Calculated properties

crystal & symmetry & observed & method & electronic permittivity by r2SCAN \\
\hline
SrCdSbH & #129 & - & r2SCAN & 10.02 \\
Fr2NbOF5 & I4mm & - & r2SCAN & 2.30 \\
TlAuS2 & P4/mbm & - & r2SCAN & 9.45 \\
GaH$_{2}$Br$_{5}$ & #1 & - & r2SCAN & 3.14 \\
SrBiO$_{2}$I & #11 & - & r2SCAN & 4.25 \\
gypsum (CaSO$_{4}$·2H$_{2}$O) & - & - & r2SCAN & 2.41 \\
Rb$_{2}$BiTaO$_{6}$ & #225 & - & r2SCAN & 5.53 \\
CuBS2 & Pca21 & - & r2SCAN & 7.76 \\
LuAgF$_{4}$ & #143 & - & r2SCAN & 2.83 \\
MgTa2S4 & Pnnm & - & r2SCAN & 11.21 \\
γ-TeO$_{2}$ & #19 & TeO2 (alpha, tetragonal paratellurite, P41212): electronic permittivity 5.38 (single crystal, along c, 300 K, FT-IR reflectance) & r2SCAN & 4.56 \\
Rb2Zn3S4 & Ibam & - & r2SCAN & 4.18 \\
Sn$_{2}$OTe & #11 & - & r2SCAN & 13.67 \\
chalcopyrite CuAlSe$_{2}$ & #122 & electronic permittivity 6.3 (chalcopyrite, from refractive index squared) & r2SCAN & 6.91 \\
Pb2MgTeO6 & Fm-3m & - & r2SCAN & 5.11 \\
Na$_{2}$MgC$_{4}$ & #137 & - & r2SCAN & 2.75 \\
InSnGeTe & #164 & - & r2SCAN & 13.28 \\
hawleyite (CdS) & - & electronic permittivity 5.27 (zincblende) & r2SCAN & 5.48 \\
KYSe2 & R-3m & - & r2SCAN & 4.97 \\
Cs1 Ir1 S2 & P6₃/mmc & - & r2SCAN & 8.21 \\
TaBr$_{4}$ & #12 & - & r2SCAN & 4.84 \\
Li$_{3}$BeO(PO$_{4}$) & #33 & - & r2SCAN & 2.58 \\
TaMoTcTe$_{6}$ & #1 & - & r2SCAN & 16.50 \\
elpasolite K$_{2}$LiAlF$_{6}$ & - & - & r2SCAN & 2.01 \\